DFT results

## Sn3SeTe2 in P-3m1, +1% uniaxial strain along [0001]
r2SCAN meta-GGA results
lattice constant a: 4.414 Å
lattice parameter c: 10.90 Å
theoretical density: 6.230 g/cm^3
nearest-neighbor distance averaged over all atoms: 3.109 Å
minimum first-shell coordination distance d_min of Se: 3.042 Å
longest Se–neighbour distance in the first coordination sphere: 3.042 Å

## BaHfAsPO8 in Cm, #8
HSE06 hybrid DFT results
lattice constant a: 8.651 Å
lattice parameter b: 5.430 Å
lattice parameter c: 7.932 Å
theoretical density: 4.905 g/cm^3
nearest-neighbor distance averaged over all atoms: 1.733 Å
lattice angle β of the conventional cell: 92.63 deg

## Co2Ag2Ir3 in Cm
DFT (PBEsol) results
lattice constant a: 9.184 Å
lattice parameter b: 2.693 Å
lattice parameter c: 7.806 Å
theoretical density: 15.68 g/cm^3
nearest-neighbor distance averaged over all atoms: 2.546 Å
lattice angle β of the conventional cell: 92.48 deg

## CdZn4S2Se3 in Imm2, #44, -1% biaxial strain in the (100) plane
HSE06 hybrid DFT results
lattice constant a: 4.031 Å
lattice parameter b: 3.975 Å
lattice parameter c: 28.24 Å
theoretical density: 4.954 g/cm^3
nearest-neighbor distance averaged over all atoms: 2.418 Å
minimum first-shell coordination distance d_min of Se: 2.446 Å

## C6H11NO5 in P1, at 2 GPa
HSE06+D3 results
lattice constant a: 5.290 Å
lattice parameter b: 5.668 Å
lattice parameter c: 6.301 Å
theoretical density: 1.727 g/cm^3
nearest-neighbor distance averaged over all atoms: 1.077 Å
minimum first-shell coordination distance d_min of N: 1.038 Å

## low cristobalite (SiO2)
DFT (PBEsol) results
lattice constant a: 5.047 Å
lattice parameter c: 7.038 Å
theoretical density: 2.226 g/cm^3
nearest-neighbor distance averaged over all atoms: 1.620 Å
experiment: a = 4.97, c = 6.93 Å (α-cristobalite, 298 K), density 2.3 g/cm³ (cristobalite, tetragonal)

## C2H7ClN4O5 in P2_1/c, #14
r2SCAN+D3(BJ) results
lattice constant a: 8.029 Å
lattice parameter c: 9.521 Å
theoretical density: 1.922 g/cm^3
nearest-neighbor distance averaged over all atoms: 1.167 Å
lattice angle β of the conventional cell: 106.2 deg
minimum first-shell coordination distance d_min of H: 1.009 Å

## Ca2In in Pnma, #62, -1% biaxial strain in the (001) plane
r2SCAN meta-GGA results
lattice constant a: 7.179 Å
lattice parameter b: 5.316 Å
lattice parameter c: 9.992 Å
theoretical density: 3.396 g/cm^3
nearest-neighbor distance averaged over all atoms: 3.275 Å
minimum first-shell coordination distance d_min of Ca: 3.231 Å
experiment: Ca2In (Pnma): a = 7.275, b = 5.371, c = 9.99 Å (diffraction, on the paper's own axes)

## 4H-SnS2 in P6_3mc, #186
r2SCAN+D3(BJ) results
lattice constant a: 3.659 Å
lattice parameter c: 11.90 Å
theoretical density: 4.401 g/cm^3
nearest-neighbor distance averaged over all atoms: 2.569 Å
minimum first-shell coordination distance d_min of Sn: 2.568 Å
longest Sn–neighbour distance in the first coordination sphere: 2.569 Å
experiment: a = 3.65, c = 11.8 Å (berndtite-4H); SnS2 (berndtite, P-3m1): density 4.5 g/cm³ (synthetic)

## SnSi3O6 in R3, R3 order with 54% unlike pairs
r2SCAN+rVV10 results
lattice constant a: 4.602 Å
lattice parameter c: 19.44 Å
theoretical density: 4.178 g/cm^3
nearest-neighbor distance averaged over all atoms: 1.796 Å

## Dy2CuGa in P4/mmm, #123, -1.5% uniaxial strain along [001]
DFT (PBEsol) results
remark: not the ground state
lattice constant a: 3.471 Å
lattice parameter c: 6.950 Å
theoretical density: 9.087 g/cm^3
nearest-neighbor distance averaged over all atoms: 2.989 Å
minimum first-shell coordination distance d_min of Cu: 2.971 Å
longest Cu–neighbour distance in the first coordination sphere: 2.971 Å

## SnGeSTe in Pm, #6
r2SCAN+rVV10 results
lattice constant a: 4.694 Å
lattice parameter b: 4.024 Å
lattice parameter c: 11.24 Å
theoretical density: 5.492 g/cm^3
nearest-neighbor distance averaged over all atoms: 2.632 Å
lattice angle β of the conventional cell: 90.87 deg